Computed values

Task: estimate the r²SCAN result for NaBrF2 (space group P63/mmc).
Answer: density 3.235 g/cm³, mean distance to the nearest neighbour 2.088 Å, lattice constant a 3.765 Å, lattice constant c 11.78 Å and mean distance from the Na site to its 6 nearest neighbours 2.374 Å

Task: estimate the r²SCAN result for awaruite (Ni3Fe) ((001) biaxial strain, ε = +1.2%).
Answer: density 8.782 g/cm³, mean distance to the nearest neighbour 2.483 Å, shortest distance from Ni to its first shell of neighbours 2.483 Å, longest distance from Ni to its first shell of neighbours 2.515 Å and strain normal to the (001) plane -1.316 %

Task: estimate the r²SCAN result for BaSrAg2PAs (space group Imm2).
Answer: density 5.901 g/cm³, mean distance to the nearest neighbour 2.848 Å, lattice constant a 4.521 Å, lattice constant b 17.35 Å, lattice constant c 7.842 Å and mean distance from Sr to its 12 nearest neighbours 3.386 Å

Task: estimate the r²SCAN result for Sr8BaLaZn2 (space group I4/mmm).
Answer: density 3.360 g/cm³, mean distance to the nearest neighbour 3.703 Å, lattice constant a 5.675 Å, lattice constant c 34.00 Å, mean distance from La to its 12 nearest neighbours 4.207 Å and mean distance from Ba to its 12 nearest neighbours 4.207 Å

Q: What does r²SCAN give for Mg3ZnS4 (space group I-42m)?
A: The density is 2.527 g/cm³, the mean distance to the nearest neighbour is 2.388 Å, the lattice constant a is 5.598 Å, the lattice constant c is 11.18 Å and the mean distance from the S site to its 4 nearest neighbours is 2.423 Å.

Task: estimate the r²SCAN result for Ca4SnP (space group P4/mmm).
Answer: density 2.781 g/cm³, mean distance to the nearest neighbour 3.071 Å, lattice constant a 5.073 Å, lattice constant c 7.194 Å and mean distance from the Ca site to its 10 nearest neighbours 3.398 Å

Task: estimate the r²SCAN result for Cs2ZrCl4Br2 (space group C2/m).
Answer: density 3.656 g/cm³, mean distance to the nearest neighbour 2.783 Å, lattice constant a 12.99 Å, lattice constant b 7.448 Å, lattice constant c 6.185 Å and β of the conventional cell 90.90 °

Experimentally, NbTe2 (C2/m) has a density of 7.6 g/cm³. Experimentally, NbTe2 (P-3m1) has a = 3.66 Å (nanostructure).
Q: What does rVV10 give for 1T-niobium ditelluride (space group P-3m1)?
A: The density is 6.896 g/cm³, the mean distance to the nearest neighbour is 2.841 Å, the lattice constant a is 3.742 Å, the lattice constant c is 6.912 Å and the mean distance from the Nb site to its 6 nearest neighbours is 2.841 Å.

In experiments on MoSi2 (C11, tetragonal, I4/mmm), the density is 6.24 g/cm³ (X-ray).
Task: estimate the r²SCAN result for MoSi2 (space group P4/mmm).
Answer: density 5.153 g/cm³, mean distance to the nearest neighbour 2.517 Å, lattice constant a 4.045 Å, lattice constant c 2.995 Å and mean distance from the Si site to its 6 nearest neighbours 2.631 Å

Q: What does r²SCAN give for Mg6GeO8 (space group Fm-3m) (-3% biaxial strain in the (001) plane)?
A: The density is 4.083 g/cm³, the mean distance to the nearest neighbour is 1.969 Å, the shortest distance from O to its first shell of neighbours is 1.887 Å, the longest distance from O to its first shell of neighbours is 2.142 Å and the strain normal to the (001) plane is 2.116 %.

Q: What does r²SCAN give for CGe7 (space group P3m1)?
A: The density is 5.368 g/cm³, the mean distance to the nearest neighbour is 2.277 Å, the lattice constant a is 3.837 Å, the lattice constant c is 12.62 Å and the mean distance from the C site to its 4 nearest neighbours is 2.213 Å.

Task: estimate the r²SCAN result for In6PAs5 (space group C222).
Answer: density 5.406 g/cm³, mean distance to the nearest neighbour 2.613 Å, lattice constant a 6.075 Å, lattice constant b 18.22 Å, lattice constant c 6.075 Å and mean distance from the In site to its 4 nearest neighbours 2.630 Å